Formula  Space group  Case  Theory  Calculated band gap [eV]  expt.
ScYN2  P4mm  -  SCAN  0.43  -
GaAgFr2F6  Fm-3m  -  HSE06  4.84  -
BaCa3Ge8  R32  on the lattice of BaCa3Si8  HSE06  0.00  -
Zn2HgCdSe4  Amm2  -  HSE06  1.28  -
Sc7ZrSb4  I-42m  -  SOGGA  0.00  -
Al2Ga2BSb5  R3m  -  HSE06  0.00  -
TiSnO3  P21/m  +1.2% isotropic strain within the (010) plane  DSH  3.78  unstrained TiSnO3 (R-3): band gap = 1.82 eV (powder, diffuse reflectance)
Ga2In4P3As3  P3m1  under 4 GPa pressure  GW (G0W0@HSE06)  1.27  -